GeSi2P4 (#121)
functional: r²SCAN+rVV10
net spin moment: 0.00 μB/atom

LaGaO3 (P21/m)
functional: r2SCAN meta-GGA
volume per atom: 13.6 Å^3/atom
experiment: LaGaO3 (Pnma): volume 11.78 Å³/atom (diffraction)